DFT results

At the PBE level, AuAgSn8 (C222) (+0.75% biaxial strain in the (001) plane) (remark: doubtful) shows a DOS near E_F (about ±0.2 eV) of 0.461 states/eV per atom.
At the GW (G0W0@PBE) level, h-boron nitride (P63/mmc) (+3.38% shear deformation between [1-100] and [11-20]) shows a calculated smallest valence-to-conduction band gap at the same k-point of 5.094 eV. As measured, BN (hexagonal (h-BN), P63/mmc) has a smallest direct gap of 6.4 eV (film, 300 K, photocurrent spectroscopy).
According to PET-OMat-S (machine-learned potential), Ga3AlP2Sb2 (I212121) has a formation enthalpy of -0.2 eV/atom.
At the PET-OMAD-S (machine-learned potential) level, TaNb2VO10 (Pm) (under an applied pressure of 6 GPa) shows a mean atomic volume of 12 A^3/atom.
According to PBE, FePtCo (Imm2) has a magnetic moment per atom of 1.6 μB/atom.
At the PBEsol level, ScSbO4 (I-4) shows an elastic tensor component C33 of 20.89 GPa, an elastic tensor component C44 of 2.70 GPa, a Hill-averaged Poisson ratio of 0.228, a v_L (polycrystal) of 2.530 km s⁻¹, a S-wave velocity of the polycrystalline material of 1.502 km s⁻¹ and a Debye temperature Θ_D from the average sound velocity of 166.6 K.
According to PET-OMat-S (machine-learned potential), La2AlFeO6 (P4/mmm) has a bulk elastic modulus of 128 GPa.
According to PBE0, InGaAlAs3 (P3m1) has a calculated bandgap energy of 1.5 eV.
According to PBE, rock-salt TaC (Fm-3m) has a bulk elastic modulus of 330 GPa. Measurements on it find a bulk modulus of 330 GPa.
At the r2SCAN level, dimercury oxide (Hg2O) (Pn-3m) shows a mean atomic volume of 23 A^3/atom.
At the PBE+D3(BJ) level, KNa2SbCl6 (P4/m) shows an orientationally averaged effective hole mass (harmonic average) of 0.488 m0.
According to PBEsol, Cd5Zn2S7 (R3m) has a unit cell dimension a of 4.017 Å, a unit cell dimension c of 69.58 Å, a density of 4.699 g/cm^3 and an average distance from each atom to its closest neighbor of 2.435 Å.
At the PBEsol level, vanadium(IV) sulfide (VS2) (P-3m1) shows a DOS near E_F (about ±0.2 eV) of 0.674 states/eV per atom and an average v_F of 3.482 10⁵ m/s.
At the PET-OMat-S (machine-learned potential) level, siderite (iron(II) carbonate) shows a mean atomic volume of 10 A^3/atom. When it is measured, the volume is 9.75 Å³/atom (diffraction).
At the PBE level, BaSrZr2O6 (Amm2) (remark: doubtful) shows an orientationally averaged effective hole mass (harmonic average) of 1.343 m0.
According to r2SCAN, an isolated sheet of RuPO3 has a magnetic moment per atom of 0.0 μB/atom.
According to HSE06, SrCaHf2O6 (I-42m) has a calculated bandgap energy of 5.8 eV.
At the PET-OMat-S (machine-learned potential) level, MgCu2-type lanthanum dialuminide (remark: without LO-TO splitting) shows a highest phonon wavenumber at q = 0 (without LO–TO splitting) of 316 cm^-1.
At the PBEsol level, silicon(IV) oxide (SiO2) (P213) shows a formation enthalpy of -2.9 eV/atom. In the lab, SiO2 (phase not stated) shows a formation enthalpy of -910.9 kJ/mol, or -3.147 eV/atom (298.15 K, solid).
At the AM05 level, titanium orthosilicate (TiSiO4) (F-43m) shows a G_Hill of 25.61 GPa, a polycrystalline Young's modulus (Hill) of 71.50 GPa, an elastic tensor component C11 of 137.1 GPa, an elastic tensor component C12 of 103.5 GPa and an elastic tensor component C44 of 33.98 GPa.
At the PBE0@PBE level, SnCdO2 (P4mm) (under an applied pressure of 4 GPa) shows a calculated smallest valence-to-conduction band gap at the same k-point of 1.916 eV.
At the EAM (force field) level, TiMo (Cmmm) (uniaxially strained by -2.4% along [010]) (remark: doubtful: it relaxed to a cell whose proportions differ from the given one's by over 8%) shows a softest optical mode frequency at q = 0 (negative if unstable) of 127.8 cm^-1.
According to PET-OMat-S (machine-learned potential), ferberite (ferrous tungstate) (P2/c) has a mean atomic volume of 12 A^3/atom. Measurements on FeWO4 (P2/c) find a volume of 11.13 Å³/atom (diffraction).
According to MACE-MPA-0 (machine-learned potential), cubic BaSnO3 (Pm-3m) has a G_Hill of 83.01 GPa, a polycrystalline Young's modulus (Hill) of 206.1 GPa, a Hill-averaged Poisson ratio of 0.241, a v_L (polycrystal) of 5.945 km s⁻¹, a S-wave velocity of the polycrystalline material of 3.470 km s⁻¹ and a Debye temperature Θ_D from the average sound velocity of 468.3 K. Experiment gives BaSnO3 (Pm-3m) a shear modulus of 99.9 GPa (ceramic, 298 K, 95% dense), a Young's modulus of 244 GPa (cubic, ceramic), a Poisson's ratio of 0.22 (cubic, ceramic, 298 K, about 95% dense, derived from measured E and G), a longitudinal speed of sound of 6.37 km/s (at 95% of full density, at room temperature, by ultrasonic pulse-echo, on a polycrystal), a transverse speed of sound of 3.82 km/s (polycrystal, 95% dense, 295 K, ultrasonic pulse-echo) and a Debye temperature of 497 K (single crystal, calorimetric, flux-grown, undoped).